Simulation summary

With WC, we obtain for CaIn₂Sb (calcium indium antimonide) [#123] a D(E) averaged from about 0.2 eV below to about 0.2 eV above E_F of 0.424 states/eV per atom.
Calculations on Mn₄CoIr₇ intermetallic [#5] with GGA-PBEsol (remark: not the ground state; doubtful) yield a net magnetization of 0.34 μ_B/atom.
With HISS, we obtain for Ga₂NiCo₂RhFe₂ [#115] a D(E) averaged from about 0.2 eV below to about 0.2 eV above E_F of 0.122 states/eV per atom, a spin polarisation near the Fermi level of 99.63 % and a maximum atom-resolved spin moment of 3.521 μB.
Calculations on CrFe2Cu [I4/mmm] with GGA-PBEsol (remark: doubtful) yield a net magnetization of 0.57 μ_B/atom.
With r²SCAN, we obtain for Ta₅W₄Co intermetallic [#123] an average volume per atom of 16.3 A^3/atom.
Calculations on CdMgCa₄P₂As₂ [#8] (biaxially strained by +1% in the (001) plane) with HSE yield an average volume per atom of 25.0 A^3/atom.
Calculations on HfPtVS₆ (hafnium platinum vanadium sulfide) [#149] (fixed HfZrVS₆ cell) with r2SCAN+rVV10 yield a D(E) averaged from about 0.2 eV below to about 0.2 eV above E_F of 0.284 states/eV per atom, a spin polarisation near the Fermi level of 97.03 % and a maximum atom-resolved spin moment of 1.266 μB.
Calculations on PbHgTe₂ (lead mercury telluride) [#12] (-2.4% biaxial (010) strain at constant perpendicular cell length) with r²SCAN yield a D(E) averaged from about 0.4 eV below to about 0.4 eV above E_F of 0.281 states/eV per atom, a strain energy per atom of 13.02 meV per atom and an avg. in-plane stress (+ = tension) of -2.871 GPa.
Calculations on Pt3Pd7 [Amm2] with MN15-L yield a D(E) averaged from about 0.2 eV below to about 0.2 eV above E_F of 1.762 states/eV per atom.
With rVV10, we obtain for dizirconium silicide (Zr₂Si) [#140] ([110] axis strained uniaxially by -2.4%) a D(E) averaged from about 0.2 eV below to about 0.2 eV above E_F of 0.569 states/eV per atom.
Calculations on As₂WTe₃ [#164] with DFT-LDA yield a D(E) averaged from about 0.4 eV below to about 0.4 eV above E_F of 0.526 states/eV per atom.
Calculations on Sc₂InGaO₆ (scandium indium gallium oxide) [#146] (R3 site ordering, fraction of unlike pairs = 33%) with TPSS (remark: doubtful: it includes the strain energy of another functional's geometry) yield a total energy minus that of the R3̄ configuration in which 67% of pairs are unlike of -5.618 meV per atom.
With GGA-PBEsol, we obtain for Ti₆ZrC₂N₅ [#8] ([010] axis strained uniaxially by -1%) an average volume per atom of 9.8 A^3/atom.
With r²SCAN, we obtain for KPbTa2O6 [Fm-3m] (+1% uniaxial strain along [110]) a D(E) averaged from about 0.2 eV below to about 0.2 eV above E_F of 0.241 states/eV per atom, a strain energy per atom of 0.834 meV per atom and a uniaxial normal stress (compression negative) of 2.146 GPa.
With SevenNet-0 (machine-learned potential), we obtain for Pb₂H₃Br [#164] (remark: doubtful: it relaxed to a cell whose proportions differ from the given one's by over 8%) a c11 of -44.21 GPa, a c12 of 132.8 GPa, a c13 of 29.16 GPa, a c33 of 51.91 GPa and a c44 of 13.47 GPa.
Calculations on Ge2Si3C2 [R3m] with PET-OMat-S (machine-learned potential) yield a formation enthalpy of 0.39 eV per atom.
Calculations on C₆H₁₈Cr₂N₁₂ [#148] (P = 4 GPa) with PBEsol+SOC yield a maximum atom-resolved spin moment of 2.890 μB and a maximum on-site orbital magnetic moment (absolute value) of 0.023 μB.
Calculations on TaNiB [Cmcm] (at 2 GPa) with r2SCAN+rVV10 yield an average volume per atom of 10.8 A^3/atom.
Calculations on Mo₂WSe₄Te₂ [#156] ([112̄0] axis strained uniaxially by +3.6%) with SOGGA yield a m_h* (harmonic average over directions) of 0.602 m0.
With HISS, we obtain for β1-potassium hexafluorouranate(IV) a calculated electronic band gap of 5.29 eV.
With GGA-PBEsol, we obtain for AlGa₃PAs₃ [#25] an average volume per atom of 22.1 A^3/atom.
With LAK, we obtain for TiNi₂Ga intermetallic [#123] (biaxially strained by +0.8% in the (001) plane) a D(E) averaged from about 0.2 eV below to about 0.2 eV above E_F of 0.736 states/eV per atom and an average Fermi velocity of 2.730 10⁵ m/s.
With r²SCAN, we obtain for CuAg₇ intermetallic [#225] (biaxially strained by +2% in the (100) plane) a D(E) averaged from about 0.2 eV below to about 0.2 eV above E_F of 0.263 states/eV per atom, a strain energy per atom of 7.070 meV per atom and an avg. in-plane stress (+ = tension) of 3.324 GPa.
Calculations on gallium tantalate (GaTaO₄) [#71] with HSE yield a calculated electronic band gap of 3.82 eV. Experiment gives GaTaO4 (P2/c) a band gap of 4.61 eV (powder, diffuse reflectance).